First-principles data

* ordered Sn0.25Ge0.25Si0.5O2 in No. 5: SevenNet-l3i5 (machine-learned potential) bulk modulus 14 GPa
* ordered CdTe0.5Se0.5 in No. 115: PBE bulk modulus 40 GPa
* ordered Zn0.6Cd0.4S0.8Se0.2 in No. 8: Stillinger-Weber (force field) bulk modulus 72 GPa
* SnPtS2Se2 in No. 44: r2SCAN+D3(BJ) bulk modulus 47 GPa
* FeCoNi in No. 156: PET-OMat-S (machine-learned potential) bulk modulus 168 GPa [measured: FeCoNi (alloy, Fm-3m): bulk modulus = 177 GPa (from single-crystal sound velocities)]
* GaLuO3 in No. 161: PBEsol bulk modulus 160 GPa
* Zr2Hf4C5N in C2: MACE-MPA-0 (machine-learned potential) bulk modulus 285 GPa
* Bi2Te3 in No. 166: PBE+D3(BJ) bulk modulus 38 GPa [measured: bulk modulus = 28.1 GPa (powder, equation-of-state fit below 3.2 GPa)]
* TaNb3V2C6 in C2/m: SevenNet-0 (machine-learned potential) bulk modulus 296 GPa
* Sr2RuPbO6 in C2/m: MACE-MPA-0 (machine-learned potential) bulk modulus 109 GPa
* SnCSi6 in Pm: GFN1-xTB (tight binding) bulk modulus 97 GPa
* ordered Ba0.5Sr0.5 in No. 221: revPBE bulk modulus 19 GPa
* ordered W0.6Mo0.4Si2 in No. 69: MACE-MPA-0 (machine-learned potential) bulk modulus 284 GPa
* In2Ga2SbAs3 in Pm: PET-MAD-S 1.6 (machine-learned potential) bulk modulus 54 GPa
* PbSn4Se5 in No. 139: PET-OMAD-S (machine-learned potential) bulk modulus 50 GPa
* CuAg4Al in Pm: PET-MAD-S 1.6 (machine-learned potential) bulk modulus 94 GPa